First-principles data

- ordered Sn₀.₁₂₅Ge₀.₁₂₅Si₀.₇₅ (P3m1), aluminum atom occupying a germanium lattice site (Al(Ge)), 1 in 4: r2SCAN meta-GGA substitution energy 0.5 eV
- ordered SnSe₁.₅Te₀.₅ (Pmn2₁), 2D form, 2 layers: r²SCAN+D3(BJ)-ATM (remark: doubtful) electron affinity 5.2 eV
- GaAl₅N₆ (Amm2), neutral vacancy on the nitrogen sublattice (V(N)) (site 5 of 6), 48-atom cell: SCAN+rVV10 net spin moment of the cell 0.999 μB, largest spin moment on one atom 0.070 μB
- rubidium hydrosulfide (P2₁/m): HSE06 hybrid DFT calculated band gap 4.2 eV
- Hf₃Ti₂Sb₃ (P6₃/mcm): r2SCAN meta-GGA lattice constant a 8.219 Å, lattice constant c 5.515 Å
- Hf₄ZrS₆Se₄ (P3m1), neutral antisite zirconium on the hafnium sublattice (Zr(Hf)) (site 2 of 4), 45-atom cell, from the pure elements: r²SCAN+D3(BJ)-ATM formation energy 0.0 eV
- GeAsSe (C2/m), sheet, 3 layers: HSE06+D3 cleavage energy 0.3 J/m2
- thallium antimony telluride (C2/m): r2SCAN meta-GGA volume 34 Å³/atom [measured: TlSbTe2 (R-3m): volume 32.93 Å³/atom (diffraction)]
- Ti₆Ru₅Ir (Immm): GGA-PBEsol volume 14 Å³/atom
- PrMn₂Ge₂ (I4/mmm): r2SCAN meta-GGA (remark: doubtful) formation energy -0.7 eV/atom
- AlHfNbO6 (P42nm), neutral Nb-on-Hf antisite, 36-atom cell: DFT-LDA net spin moment of the cell 1 μB, largest spin moment on one atom 0.414 μB
- SrCaW₂O₈ (P2): PET-OMat-S+D3(BJ) (machine-learned potential) volume 14 Å³/atom
- HgZnC₄N₄S₄ (P1), neutral antisite carbon on the nitrogen sublattice (C(N)), 28-atom cell: HSE06 hybrid DFT calculated widest gap near the Fermi level 1.765 eV, calculated gap between filled and empty levels 1.545 eV, net spin moment of the cell 1 μB, largest spin moment on one atom 0.160 μB
- Ga₃NP₂ (Imm2), arsenic atom occupying a phosphorus lattice site (As(P)), 1 in 10: r2SCAN meta-GGA lattice constant a 3.642 Å, lattice constant b 10.98 Å, lattice constant c 5.107 Å, mean distance from the doped site to its 4 nearest neighbours 2.399 Å, change in volume per atom 0.792 %
- CaTlSbCl₆(112̄0) surface (P312), 10.5 Å film: r2SCAN meta-GGA surface energy 0.2 J/m2
- LuHCl (R-3m), sheet, 2 layers: r²SCAN+rVV10+SOC cleavage energy 0.3 J/m2
- SnGe₄S₂Se₃(112̄0) surface (R3m), 3.9 Å film: HISS ionization potential 5.6 eV
- V5Cr (Cmmm), (100) surface, 6.2 Å film: DFT-LDA (remark: doubtful: it includes the strain energy of another functional's geometry) surface energy 3.1 J/m2
- NiAs-type aluminum arsenide: r2SCAN meta-GGA (remark: doubtful) density of states within about 0.4 eV of the Fermi level 0.217 states/eV per atom
- Sb₄S₃SeTe₂ (Cm), bismuth atom occupying an antimony lattice site (Bi(Sb)) (next to 6 Te), 1 in 12: optB86b-vdW (remark: doubtful: it includes the strain energy of another functional's geometry) substitution energy -0.2 eV
- cubic Laves phase NbCr₂, gallium atom occupying a niobium lattice site (Ga(Nb)), 1 in 8: TM density of states within about 0.4 eV of the Fermi level 0.867 states/eV per atom
- magnesium titanate(010) surface (P1̄), 9.7 Å film: GGA-PBEsol calculated smallest direct gap 3.308 eV [measured: bulk MgTiO3 (R-3): band gap 3.7 eV (298 K)]
- HfPtGe (P-62m), (10-10) surface, 5.8 Å film: r2SCAN meta-GGA work function 4.0 eV
- ZnO (R3m), N substituting for O (site 3 of 4), 25% N: DD-r²SCANH (remark: doubtful) calculated widest gap near the Fermi level 0.883 eV, net spin moment of the cell 0.360 μB, largest spin moment on one atom 0.230 μB [measured: ZnO (phase not stated): band gap 3.4 eV (intrinsic, undoped)]